Simulation summary

| Compound | Space group | Case | Method | Remark | Result | measured |
|---|---|---|---|---|---|---|
| GaAlBSb3 | C2221 | - | HSE06 | - | computed band gap 1.08 eV | - |
| InGa3N2As2 | P3m1 | - | PBEsol | - | formation energy 0.00 eV/atom | - |
| ordered Sn0.5Ge0.5 | P-6m2 | - | r²SCAN | - | lattice constant a 4.316 Å; lattice constant c 7.139 Å; density 5.517 g/cm³; mean distance to the nearest neighbour 2.566 Å; shortest distance from Ge to its first shell of neighbours 2.481 Å; longest distance from Ge to its first shell of neighbours 2.651 Å | - |
| In2BiSbO8 | Immm | - | r²SCAN | - | hole mass (harmonic mean over directions) 1.540 m_e | - |
| ZrTa2W3 | P4/mmm | keeping the ZrTa2Nb3 lattice | revTPSS | - | density of states within about 0.2 eV of the Fermi level 1.050 states/eV per atom | - |
| LiRbKAs | F-43m | - | r²SCAN | - | formation energy -0.19 eV/atom | - |
| In2Al2AsSb3 | Pmm2 | - | LDA | - | volume 29.3 Å³/atom | - |
| NaGaSi | P63/mmc | - | LDA | - | computed smallest direct gap 0.549 eV | - |
| L13 Pt3Cu | - | - | r²SCAN | - | volume 14.5 Å³/atom | - |
| Sr2ZnGa3 | Cm | - | mBEEF | - | density of states within about 0.2 eV of the Fermi level 0.341 states/eV per atom | - |
| Ti2CuHg | P4/mmm | - | optB86b-vdW | - | density of states within about 0.4 eV of the Fermi level 1.194 states/eV per atom | - |
| CrS | P63/mmc | - | PBEsol | not the ground state | density of states within about 0.2 eV of the Fermi level 0.751 states/eV per atom; spin polarisation near the Fermi level 1.37 %; largest spin moment on one atom 2.187 μB | CrS (monoclinic, C2/c): ordered moment = 3.4 μB (for Cr, neutron diffraction) |
| In2Al4N5P | P3m1 | keeping the Ga2Al4N5P lattice | PBEsol | - | lowest optical phonon at the zone centre (negative if imaginary) 23.82 cm⁻¹ | - |
| CsCl-type MgO | - | - | BLYP | - | volume 9.5 Å³/atom | MgO (Fm-3m): volume = 9.34 Å³/atom (diffraction) |
| TiAu4Al | Cmmm | - | r²SCAN | - | density of states within about 0.2 eV of the Fermi level 0.252 states/eV per atom | - |
| Ir2PdZn3 | Cmmm | - | PBEsol | - | density of states within about 0.2 eV of the Fermi level 0.460 states/eV per atom | - |
| Mg4LaCd | P4/mmm | - | r²SCAN | - | lowest optical phonon at the zone centre (negative if imaginary) 66.27 cm⁻¹ | - |
| TaW2Mo5 | I4/mmm | - | PBEsol | - | volume 15.7 Å³/atom | - |
| RaIn2H6 | R3m | - | PBEsol | - | mean electron effective mass 0.49 m_e | - |
| Rb2Ag2ThO4 | C2/m | - | r²SCAN | - | mean distance from the Ag site to its 4 nearest neighbours 2.553 Å | - |
| KNaLiVSe4 | I-4 | - | WC | - | mean electron effective mass 1.09 m_e | - |
| ordered MgTe0.25Se0.75 | Pm-3m | +1% biaxial strain parallel to (111) | r²SCAN | - | computed smallest direct gap 1.734 eV | - |
| NaAlS2 | R-3m | - | r²SCAN | - | lowest optical phonon at the zone centre (negative if imaginary) -109.2 cm⁻¹; mean electronic relative permittivity 4.858; long-wavelength refractive index (mean over directions) 2.204 | - |
| BePbCd2S4 | I-42m | - | PBEsol | - | static dielectric constant 12.9 | - |
| ScPdIn5 | P4/mmm | - | r²SCAN+D3(BJ)-ATM | - | volume 22.0 Å³/atom | - |
| Pt5Pd | P2/m | - | PBEsol | - | density of states within about 0.4 eV of the Fermi level 1.502 states/eV per atom | - |
| rutile SnO2 | - | uniaxial strain ε = -4.5% along [110] | mBEEF | - | volume 11.8 Å³/atom | unstrained SnO2 (P42/mnm): volume = 11.97 Å³/atom (diffraction) |
| PbCdSe2 | R-3m | - | AM05 | - | computed smallest direct gap 0.732 eV | - |
| GeO2 | C2/m | - | rigid-ion Morse (force field) | - | volume 9.9 Å³/atom | GeO2 (P42/mnm): volume = 9.20 Å³/atom (diffraction) |
| Hg4ZnSe2Te3 | R3m | -3% biaxial strain parallel to (11-20) | Stillinger-Weber (force field) | - | energy relative to the unstrained cell 12.69 meV/atom; mean in-plane stress, positive in tension -2.260 GPa | - |
| Sn3TeSe8 | R-3m | - | r²SCAN+D3(BJ) | doubtful: the gap is so narrow that the bands may be crossed or inverted | computed band gap 0.02 eV | - |
| K4H2ClBr | P2/m | +1.5% biaxial strain in the (001) plane | PBEsol | - | lowest optical phonon at the zone centre (negative if imaginary) 53.16 cm⁻¹ | - |